NaCrTe2 (P-3m1): calculated and measured properties

Net moment. In the lab it is 0.65 μB (saturation moment per atom, single crystal, in a saturating field, 2 K, SQUID magnetometry). Calculations give 0.75 μB/atom with MGGAC, 0.75 μB/atom with LDA, 0.75 μB/atom with PBE, 0.75 μB/atom with HISS, 0 μB/atom with r2SCAN, 0.759 μB/atom with PBEsol+U+SOC, 0.75 μB/atom with PBEsol and 0.75 μB/atom with HSE06.

Lattice constant a. Measurements give 4.005 Å (powder X-ray diffraction). Calculations give 4.014 Å with PBEsol.

Lattice constant c. Experiment gives 7.449 Å (powder X-ray diffraction). Calculations give 7.276 Å with PBEsol.